Computed values

In the lab, MgAl2O4 (Fd-3m) shows a density of 3.58 g/cm³ (293 K). With HSE06, we obtain for normal spinel magnesium aluminum oxide a theoretical minimum direct energy gap of 7.22 eV, a calculated density of 3.59 g/cc and a decomposition energy ΔE_d (compound minus competing phases) of -47 meV per atom.
With PBE, we obtain for CsV2Se4 (P-1) a theoretical E_g of 0.18 eV.
With r2SCAN+U, we obtain for F6 Mn2 V1 (P-31m, No. 162) a theoretical minimum direct energy gap of 2.56 eV.
When Au1 I4 Li1 (P21/c) is measured, the volume is 33.09 Å³/atom (diffraction). Calculations on Au1 I4 Li1 (C2/c, No. 15) with r2SCAN+rVV10 yield a volume per atom of 35.2 Å^3/atom.
Calculations on Nb5Co9Ga3Ge2 (R3m) with r2SCAN yield a calculated density of 8.81 g/cc, a decomposition energy ΔE_d (compound minus competing phases) of 54 meV per atom, a cohesive energy of the solid of 5.11 eV/atom and a density of states at the Fermi energy of 0.13 per eV per atom.
Calculations on YAgO2 (R-3m) with HSE06 yield a theoretical minimum direct energy gap of 4.36 eV.
With r2SCAN, we obtain for Ag1 Cl3 Cs1 (I4/mcm, No. 140) a shear modulus of 6 GPa and a Young's modulus of elasticity of 15 GPa.
Calculations on TlBa2Br5 (I4/mcm) with HSE06 yield a theoretical E_g of 4.46 eV.
Calculations on GaAsO4 (Imma) (no spin) with r2SCAN+U yield a theoretical minimum direct energy gap of 2.44 eV.
Calculations on LiTi2V2O6 (C2/m) with r2SCAN yield a volume per atom of 9.8 Å^3/atom.
Calculations on magnesium indium sulfide (MgIn2S4) (R-3m, No. 166) with HSE06 yield a theoretical minimum direct energy gap of 2.03 eV.
Calculations on Al1 As3 Ca3 (Pnma, No. 62) with r2SCAN+rVV10 yield a total magnetic moment per atom of 0.00 μB per atom.